DFT results

At the DFT-HSE06 level, AsBiPbRb2Sn (No. 156) (P3m1 ordering, 0% unlike pairs) shows a lattice parameter along the a axis of 4.453 Å, a c of 13.45 Å, a density of 5.613 g/cm3 and a mean NN distance of 3.137 Å.
According to DFT-r2SCAN, Cs3K3H4F2 (C2) has a lattice parameter along the a axis of 7.277 Å, a cell parameter along the b axis of 12.63 Å, a c of 7.237 Å, a density of 2.981 g/cm3, a mean NN distance of 2.785 Å and an angle β between the conventional lattice vectors a and c of 110.8 degrees.
At the DFT-HSE06 level, CdCu2Se2SiTe2 (No. 42) shows a lattice parameter along the a axis of 8.375 Å, a cell parameter along the b axis of 8.498 Å, a c of 11.42 Å, a density of 5.565 g/cm3, a mean NN distance of 2.453 Å and a smallest first-neighbour distance of copper of 2.465 Å.
According to DFT-PBEsol, UCuP2 (I4/mmm) (+3% biaxial strain in the (001) plane) has a lattice parameter along the a axis of 3.834 Å, a c of 17.49 Å, a density of 9.390 g/cm3, a mean NN distance of 2.562 Å, a smallest first-neighbour distance of copper of 2.406 Å and a maximum first-shell bond length around copper of 2.711 Å. In experiments on unstrained UCuP2 (I4/mmm), a = 3.803 Å (tabulated in-plane U-U distance). In experiments on unstrained UCuP2 (tetragonal), the density is 9.01 g/cm³.